crystal & space group & case & method & remark & volume [Å3/atom] & observed \\
\hline
2H-copper scandium oxide & P6$_{3}$/mmc, hexagonal & - & PBEsol & - & 13 & volume = 12.79 Å³/atom (300 K, diffraction) \\
WRu$_{2}$Co & P$\bar{6}$m2, hexagonal & - & revPBE & - & 14 & - \\
ZrAlFe$_{4}$ & F$\bar{4}$3m, cubic & 1/1 superlattice & MACE-MPA-0 (machine-learned potential) & - & 13 & - \\
TaWMo$_{2}$P$_{4}$ & Pmm2, orthorhombic & - & PBE & - & 15 & - \\
InAlSbAs & P3m1 & 3 + 3 superlattice & PBEsol & - & 29 & - \\
ordered Hf$_{0.5}$Zr$_{0.5}$N & C2/m, monoclinic & - & r2SCAN & - & 12 & - \\
Nb$_{2}$Re & Fmmm, orthorhombic & - & MACE-MPA-0 (machine-learned potential) & - & 17 & - \\
ordered InP$_{0.5}$As$_{0.5}$ & P$\bar{4}$m2, tetragonal & - & PBEsol+D3(BJ) & - & 27 & - \\
tetragonal perovskite PTO & - & - & PBEsol & doubtful: it relaxed to a cell whose proportions differ from the given one's by over 8% & 13 & volume = 12.66 Å³/atom (90 K, diffraction) \\
IrPt & P$\bar{6}$m2, hexagonal & 1/1 superlattice & PBEsol & - & 15 & - \\
fluorite-type cobalt disilicide & - & - & GFN1-xTB (tight binding) & - & 14 & volume = 12.87 Å³/atom (diffraction) \\
titanium orthosilicate (TiSiO$_{4}$) & Cmmm, orthorhombic & - & SevenNet-0 (machine-learned potential) & - & 9 & - \\
LiScSe$_{2}$ & P$\bar{6}$m2, hexagonal & - & PBEsol & - & 24 & - \\
In4AlGaN6 & Pc & 2 + 2 superlattice & PET-OMAD-S+D3(BJ) (machine-learned potential) & - & 14 & - \\
InGaNAs & Pmm2, orthorhombic & - & PBE & - & 20 & - \\
M'-type yttrium tantalate & - & - & PBEsol & - & 12 & volume = 12.21 Å³/atom (diffraction) \\
CoNiCu & P3m1 & - & PBE & - & 11 & - \\
W & Im-3m & - & PBE & - & 16 & volume = 15.85 Å³/atom (298 K, diffraction) \\
PdNiGeSi & Pmm2, orthorhombic & - & PBEsol & - & 13 & - \\
ordered Hf$_{1.5}$Zr$_{1.5}$O & P312, trigonal & 2/2 superlattice & PBEsol & - & 17 & - \\
ordered MgTe$_{0.5}$Se$_{0.5}$ & P4/mmm, tetragonal & 1/1 superlattice & PBE & - & 24 & - \\
Zr$_{2}$Ta$_{2}$C$_{2}$PN & P4/mmm, tetragonal & 2/2 superlattice & MACE-MPA-0 (machine-learned potential) & - & 13 & - \\
HfZrNbNiSi$_{4}$ & Pm, monoclinic & 1/1 superlattice & PBE & - & 16 & - \\
VGeO4 & P-421m & 2 + 2 superlattice & SevenNet-0 (machine-learned potential) & - & 10 & - \\